## CsMnTc2O8 (C2/m)
r²SCAN results
volume: 19 Å³/atom

## orthorhombic copper palladium oxide CuPd3O6 (#65)
r2SCAN+U results
volume: 11 Å³/atom

## cubic Zn4As2P (#227)
r²SCAN results
volume: 20 Å³/atom

## hexagonal cesium potassium antimonide Cs2KSb (#194)
r2SCAN+rVV10 results
volume: 49 Å³/atom

## Tl5SbO5 (Cmc21)
r²SCAN results
volume: 20 Å³/atom
measured: volume 19.52 Å³/atom (diffraction)

## Zr3NiCuAuAl3 (P-6)
r²SCAN results
volume: 17 Å³/atom

## tetragonal CdKClF2 (#123)
r²SCAN results
volume: 20 Å³/atom

## monoclinic Y4N2Te3 (#14)
r2SCAN+rVV10 results
volume: 26 Å³/atom

## trigonal potassium sodium palladium fluoride K3NaPd2F9 (#164)
r²SCAN results
volume: 15 Å³/atom

## monoclinic potassium scandium zirconium telluride K2Sc2ZrTe6 (#12)
r2SCAN+rVV10 results
volume: 34 Å³/atom

## rhombohedral rubidium protactinium uranium selenide Rb3PaU3Se8 (#166)
r2SCAN+rVV10 results
volume: 34 Å³/atom

## tetragonal intermetallic MgAg2Al (#123)
r²SCAN results
volume: 17 Å³/atom

## monoclinic rubidium beryllium scandium oxide RbBeScO3 (#11)
r²SCAN results
volume: 14 Å³/atom

## monoclinic NpH2Br8 (#12)
r2SCAN+rVV10 results
volume: 30 Å³/atom

## cubic ZnN2O6 (#205)
r²SCAN results
volume: 12 Å³/atom

## triclinic Pb3Si2B6O16 (#2)
r²SCAN results
volume: 11 Å³/atom

## tetragonal sodium lithium neptunium oxide NaLi2Np2O7 (#139)
r²SCAN results
volume: 13 Å³/atom

## monoclinic intermetallic Sc2Zr3Ru2 (#12)
r²SCAN results
volume: 21 Å³/atom

## tetragonal intermetallic Y2AgIn (#123)
r²SCAN results
volume: 25 Å³/atom

## LiSrEuPoO6 (Pc)
r²SCAN results
volume: 13 Å³/atom

## ScCoSi3 (I4mm)
r²SCAN results
volume: 14 Å³/atom

## orthorhombic tin telluride SnTe2 (#61)
r2SCAN+rVV10 results
volume: 36 Å³/atom

## tetragonal Sc2Sr3O5Cl2 (#139)
r²SCAN results
volume: 17 Å³/atom

## tetragonal intermetallic V2Ru3In (#123)
r²SCAN results
volume: 14 Å³/atom

## trigonal Nd2ONBr (#156)
r²SCAN results
volume: 21 Å³/atom

## tetragonal intermetallic YSc2Al9 (#123)
r²SCAN results
volume: 18 Å³/atom

## triclinic C10H12BrNO4 (#2)
r2SCAN+rVV10 results
volume: 10 Å³/atom

## triclinic FePS3 (#2)
r2SCAN+rVV10 results
volume: 19 Å³/atom
measured: FePS3 (C2/m): volume 19.73 Å³/atom (diffraction)

## BaCoGe3 (I4mm)
r²SCAN results
volume: 20 Å³/atom

## C18H16 (P21/c)
r2SCAN+rVV10 results
volume: 9 Å³/atom
measured: volume 9.49 Å³/atom (90 K, diffraction)

## monoclinic intermetallic La3Pt4Ga2 (#12)
r²SCAN results
volume: 22 Å³/atom

## orthorhombic intermetallic Y3Zn11 (#71)
r²SCAN results
volume: 17 Å³/atom